DFT results

According to mBEEF, tetragonal Ti<sub>5</sub>VAu<sub>2</sub> (P-4m2, no. 115) has a cell volume per atom of 16 Å3/atom.

At the DFT-PBEsol level, tetragonal AgAcPb<sub>2</sub>Se<sub>4</sub> (I4/mmm, no. 139) shows a cell volume per atom of 28 Å3/atom.

At the DFT (r2SCAN) level, 27R-SiC ([0001] axis strained uniaxially by +1%) shows an average lateral strain of -0.075 %.

At the DFT-PBEsol level, rhombohedral Nb<sub>2</sub>GaP (R-3m, no. 166) shows an electronic DOS in a window of about ±0.2 eV centered on the Fermi energy of 0.578 states/eV per atom, a Fermi velocity averaged over the Fermi surface of 4.224 10⁵ m/s, a shear modulus (VRH average) of 63.74 GPa, an aggregate Young's modulus Y (VRH) of 167.6 GPa, a C11 of 243.8 GPa and a C12 of 105.0 GPa.

At the DFT-PBEsol level, rhombohedral InGaY<sub>2</sub>N<sub>4</sub> (R3m, no. 160) shows a directional harmonic mean hole mass ⟨1/m<sub>h</sub>*⟩⁻¹ of 0.383 mₑ, a shear modulus (VRH average) of 34.69 GPa, an aggregate Young's modulus Y (VRH) of 95.38 GPa, a C11 of 193.4 GPa and a C12 of 93.94 GPa.

According to r2SCANh, Li2ClBr (I-42d) has a computed band-gap energy of 6.6 eV.

According to HSE12s, cubic NiCu<sub>2</sub>Al (F-43m, no. 216) (remark: without LO-TO splitting) has a maximum zone-center phonon frequency (no LO-TO splitting) of 296 1/cm.

According to PET-OMAD-S (machine-learned potential), trigonal CsK<sub>2</sub>ScP<sub>2</sub>O<sub>8</sub> (P-3m1, no. 164) ([11-20] axis strained uniaxially by -1.2%) has an E(ε) − E(0) of 0.922 meV atom⁻¹ and a σ (uniaxial, tension positive) of -1.647 GPa.

At the WC level, tetragonal MgHgZn<sub>2</sub>Se<sub>4</sub> (P-4m2, no. 115) ((001) biaxial strain, ε<sub>∥</sub> = -4.5%, ε<sub>⊥</sub> = 0) shows a computed min. direct gap of 1.093 eV.

According to PET-OMat-S (machine-learned potential), monoclinic Cd<sub>3</sub>In<sub>2</sub>GaP<sub>3</sub>Se<sub>3</sub> (Cm, no. 8) has a cell volume per atom of 27 Å3/atom.

At the DFT-PBEsol level, hexagonal Na<sub>3</sub>Ca<sub>3</sub>AsSb<sub>2</sub> (P-62m, no. 189) shows a lowest Γ-point phonon frequency excluding acoustic modes (imaginary reported as negative) of 74.59 1/cm.

At the DFT (r2SCAN) level, tetragonal Ba<sub>3</sub>Ca<sub>2</sub>Bi<sub>2</sub>O<sub>2</sub> (P-4m2, no. 115) shows an electron band mass of 0.24 mₑ.

At the SevenNet-0 (machine-learned potential) level, cubic Y<sub>2</sub>Sc<sub>6</sub>N (Fm-3m, no. 225) shows a ΔH<sub>f</sub> of -0.4 eV/atom.

When unstrained SrFeO3 (Pm-3m) is measured, the saturation moment per atom is 0.7 μB (in a saturating field, 4 K, pulsed-field magnetization along [111]). According to r2SCAN+rVV10, cubic perovskite SrFeO<sub>3</sub> ((110) biaxial strain, ε<sub>∥</sub> = +3%, ε<sub>⊥</sub> = 0) has a magnetization M of 0.8 μ_B/atom.

At the CHGNet 0.3.0 (machine-learned potential) level, tetragonal Na<sub>2</sub>GeN<sub>2</sub> (I4/mmm, no. 139) (biaxially strained by +0.75% in the (100) plane) shows a lowest Γ-point phonon frequency excluding acoustic modes (imaginary reported as negative) of -179.0 1/cm.

At the PET-OMAD-S (machine-learned potential) level, orthorhombic Zn<sub>3</sub>HgS<sub>4</sub> (Amm2, no. 38) shows a maximum phonon frequency at Γ (simulation cell) of 342.1 1/cm and a ZnS–HgS mixing energy (P42/mnm endmembers as reference) of 21.45 meV atom⁻¹.

According to HSE06+BSE, alpha-V<sub>2</sub>O<sub>5</sub> (Pmmn, no. 59) has a binding energy E<sub>bind</sub> of the lowest momentum-direct exciton of 1.208 eV and a lowest optically allowed excitonic transition energy of 2.990 eV.

According to DFT (r2SCAN), monoclinic LaScTa2O8 (C2) ((100) plane strained biaxially by -3%) has a unit-cell edge length a of 6.968 angstrom, a b lattice parameter of 10.68 angstrom, a c-axis lattice parameter of 4.885 angstrom, a mass density of 7.791 g/cm³, an average nearest-neighbor distance ⟨d<sub>NN</sub>⟩ of 1.956 angstrom and a d<sub>min</sub>(Sc–first shell) of 2.104 angstrom.

According to DFT-PBEsol, monoclinic CaPN (P2<sub>1</sub>/m, no. 11) has a shear modulus (VRH average) of 43.47 GPa, an aggregate Young's modulus Y (VRH) of 109.7 GPa, a Poisson's ratio (Hill) of 0.262, a polycrystalline longitudinal elastic wave velocity v<sub>l</sub> of 6.819 km/s, a transverse elastic wave velocity in the polycrystal of 3.875 km/s and a Debye temperature Θ<sub>D</sub> from the average sound velocity of 506.2 K.

According to MACE-MPA-0 (machine-learned potential), rhombohedral ZnSi (R-3m, no. 166) (remark: without LO-TO splitting) has a maximum zone-center phonon frequency (no LO-TO splitting) of 159 1/cm.

According to hybrid DFT (HSE06), InAlGa2As4 (Amm2) has a computed min. direct gap of 1.144 eV.

At the hybrid DFT (HSE06) level, Ba2Cu3S5 (Cmmm) shows a computed band-gap energy of 0.0 eV.

At the rev-vdW-DF2 level, trigonal Ge<sub>3</sub>S<sub>3</sub>SeTe<sub>2</sub> (P31m, no. 157) (using the Hf<sub>3</sub>S<sub>3</sub>SeTe<sub>2</sub> cell parameters) shows a computed band-gap energy of 0.0 eV.

According to DFT (r2SCAN), D019 MoIr<sub>3</sub> ((11-20) biaxial strain, ε<sub>∥</sub> = +2.4%, ε<sub>⊥</sub> = 0) has a lowest Γ-point phonon frequency excluding acoustic modes (imaginary reported as negative) of 90.04 1/cm.